First-principles data

crystal; space group; case; method; result; lab value
zinc-blende GaP; F-43m; -; GW (G0W0 from PBE); computed minimum vertical band gap 2.427 eV; smallest direct gap = 2.88 eV (0 K)
monoclinic GeNi3PtSi3; Pm, No. 6; (010)-plane biaxial strain: +4.5%, cell clamped out of plane; PET-MAD-S 1.6 (machine-learned potential); "ΔE vs. the undeformed cell 53.11 meV/atom; mean in-plane normal stress in the tension-positive convention 13.28 GPa"; -
orthorhombic ordered Mg0.25Cd0.25Zn0.5O; Amm2, No. 38; -; PBE; electron effective mass m* 0.18 mₑ; -
rhombohedral HgNa4P2; R-3m, No. 166; -; r2SCAN; "a 4.978 Å; c 25.55 Å; density ρ 3.222 g/cm3; mean nearest-neighbour distance 2.688 Å"; a = 5.008, c = 25.447 Å (diffraction)
hexagonal NTa; P6_3mc, No. 186; -; PET-OMAD-S (machine-learned potential); mean atomic volume 12.8 Å3/atom; NTa (P6/mmm): volume = 11.28 Å³/atom (diffraction)
rhombohedral O3SrZr; R3m, No. 160; -; SevenNet-l3i5+D3(BJ) (machine-learned potential); mean atomic volume 14.6 Å3/atom; O3SrZr (Pnma): volume = 13.79 Å³/atom (diffraction)
monoclinic MgO4Sn3; Cm, No. 8; -; PBE0@PBE; computed minimum vertical band gap 2.670 eV; -
rhombohedral Al2BiO6Sc; R3, No. 146; uniaxially strained by +1.6% along [0001]; PBE; "reciprocal of the direction-averaged inverse hole effective mass 1.810 mₑ; ΔE vs. the undeformed cell 1.576 meV/atom; longitudinal stress in uniaxial tension (+) or compression (−) 3.293 GPa"; -